Simulation summary

formula  symmetry  case  theory  cell volume per atom [Å³/atom]  measured
hexagonal WO3  P6/mmm  at 1.5 GPa  DFT (LDA)  14.6  WO3 (P6/mmm) at ambient pressure: volume = 14.99 Å³/atom (diffraction)
W  -  -  DFT-PBEsol  15.7  volume = 15.85 Å³/atom (298 K, diffraction)
thenardite (Na2SO4)  -  +1.5% biaxial strain in the (001) plane  WC  13.1  unstrained Na2SO4 (Fddd): volume = 12.67 Å³/atom (diffraction)
Zn2SiO4-II  -  +1.5% biaxial strain in the (001) plane  DFT (r2SCAN)  11.5  unstrained Zn2SiO4 (R-3): volume = 12.46 Å³/atom (diffraction)
BaSrCuO3 (barium strontium copper oxide)  #12  C2/m order with 44% unlike pairs  SevenNet-l3i5 (machine-learned potential)  16.3  -
AgZn2InSe4 (silver zinc indium selenide)  #6  -  PET-MAD-S 1.6 (machine-learned potential)  25.3  -
ordered GaSb0.8As0.2  #119  -  PET-MAD-S 1.6 (machine-learned potential)  27.6  -
VW2MoSi8  Cmmm  -  PET-OMat-S (machine-learned potential)  13.5  -
rutile VO2  -  -2% uniaxial strain along [001]  DFT-PBEsol  9.6  unstrained VO2 (P42/mnm): volume = 9.77 Å³/atom (diffraction)
Sc2H3P3O9  P63/m  +0.75% biaxial strain in the (0001) plane  CHGNet 0.3.0+D3(BJ) (machine-learned potential)  13.3  unstrained Sc2H3P3O9 (P63/m): volume = 13.52 Å³/atom (293 K, diffraction)
SrHoMn4O7 (strontium holmium manganese oxide)  #36  -  PBE+U  15.0  -
SrBaTe2O6  #6  +2% biaxial strain in the (001) plane  SevenNet-l3i5+D3(BJ) (machine-learned potential)  18.0  -
Au4AgIn2Sn  Pmm2  -  DFT (r2SCAN)  20.7  -
Ba2ZrTiO6 (barium zirconium titanium oxide)  #123  +2.4% uniaxial strain along [001]  DFT-PBEsol  13.8  -
zinc-blende SnC  F-43m  -  DFT (LDA)  15.9  -
hexagonal-diamond Ge  P63/mmc  -1.5% uniaxial strain along [11-20]  Tersoff (force field)  22.4  unstrained Ge (Fd-3m): volume = 22.63 Å³/atom (298 K, diffraction)
HgZnTe2  P-4m2  -  Stillinger-Weber (force field)  30.9  -
ordered Ga0.5Al0.5N  #156  -1.5% uniaxial strain along [0001]  DFT-PBE  11.1  -
YCaPS  #123  -  DFT-PBEsol  22.2  -
In2Ga3As5  R3m  +2% biaxial strain in the (0001) plane  PET-OMat-S (machine-learned potential)  27.0  -
ordered W0.875Mo0.125  #115  -1.6% uniaxial strain along [001]  PET-OMAD-S (machine-learned potential)  15.8  -
InAuSTe  #24  -  DFT-PBEsol  27.8  -
CsAu3O2 (cesium gold oxide)  #164  -  PBE+U  28.8  -
Zn3Cd3S5Se  #156  +2% uniaxial strain along [11-20]  DFT (LDA)  22.1  -